{"formula": "Sm2O3", "sg": "R-3c", "xc": "hybrid DFT (HSE06)", "remark": "4f levels left out", "calculated smallest direct band-gap energy Eg,dir [eV]": 5.86, "experiment": "Sm2O3 (cubic, Ia-3): band gap = 5.0 eV"}
{"formula": "cubic CoCl₂ (cobalt chloride)", "sg": "Pa-3", "xc": "hybrid DFT (HSE06)", "calculated smallest direct band-gap energy Eg,dir [eV]": 3.73, "experiment": "CoCl2 (R-3m): optical gap = 3.35 eV (single crystal, charge-transfer absorption edge)"}
{"formula": "chalcopyrite CuGaS2", "sg": "I-42d", "xc": "HSEsol", "calculated smallest direct band-gap energy Eg,dir [eV]": 2.20, "calculated density [g/cm³]": 4.48, "ΔE vs. competing phases [meV atom⁻¹]": -115, "experiment": "band gap = 2.44 eV (chalcopyrite), density = 4.35 g/cm³ (chalcopyrite)"}
{"formula": "monoclinic PbFeF₅ (lead iron fluoride)", "sg": "C2/c", "xc": "r2SCAN+U", "calculated smallest direct band-gap energy Eg,dir [eV]": 2.86}
{"formula": "monoclinic Mn₂V₅O₈ (manganese vanadium oxide)", "sg": "C2/m", "xc": "r2SCAN+U", "calculated smallest direct band-gap energy Eg,dir [eV]": 0.54}
{"formula": "tetragonal KCuF₂ (potassium copper fluoride)", "sg": "I4₁/amd", "xc": "hybrid DFT (HSE06)", "calculated smallest direct band-gap energy Eg,dir [eV]": 3.78}
{"formula": "tetragonal Cs₂PbCl₄ (cesium lead chloride)", "sg": "I4/mmm", "xc": "HSEsol", "calculated smallest direct band-gap energy Eg,dir [eV]": 3.17, "calculated band gap including spin-orbit coupling [eV]": 2.27, "calculated density [g/cm³]": 3.80, "ΔE vs. competing phases [meV atom⁻¹]": 20}
{"formula": "orthorhombic LuRuO₄ (lutetium ruthenium oxide)", "sg": "Pca2₁", "xc": "hybrid DFT (HSE06)", "calculated smallest direct band-gap energy Eg,dir [eV]": 1.92}
{"formula": "hexagonal AlTe (aluminum telluride)", "sg": "P6₃/mmc", "xc": "hybrid DFT (HSE06)", "calculated smallest direct band-gap energy Eg,dir [eV]": 2.38}
{"formula": "B1 InN", "xc": "hybrid DFT (HSE06)", "calculated smallest direct band-gap energy Eg,dir [eV]": 1.82, "experiment": "InN (P63mc): band gap = 0.71 eV (10 K)"}
{"formula": "trigonal CoTeBr", "sg": "P3m1", "xc": "hybrid DFT (HSE06)", "calculated smallest direct band-gap energy Eg,dir [eV]": 2.37}
{"formula": "CsHgF3", "sg": "P4/mmm", "xc": "DFT (r2SCAN)", "calculated smallest direct band-gap energy Eg,dir [eV]": 3.88}
{"formula": "Te15Br2Cl2", "sg": "C2", "xc": "hybrid DFT (HSE06)", "calculated smallest direct band-gap energy Eg,dir [eV]": 1.04}
{"formula": "rhombohedral TlPF₆", "sg": "R-3m", "xc": "DFT (r2SCAN)", "calculated smallest direct band-gap energy Eg,dir [eV]": 6.69}
{"formula": "orthorhombic Ca₂MnO₃ (calcium manganese oxide)", "sg": "Fddd", "xc": "hybrid DFT (HSE06)", "calculated smallest direct band-gap energy Eg,dir [eV]": 4.43, "calculated density [g/cm³]": 3.97}
{"formula": "orthorhombic FeGa₂ intermetallic", "sg": "Fddd", "xc": "DFT (PBE)", "calculated smallest direct band-gap energy Eg,dir [eV]": 0.67}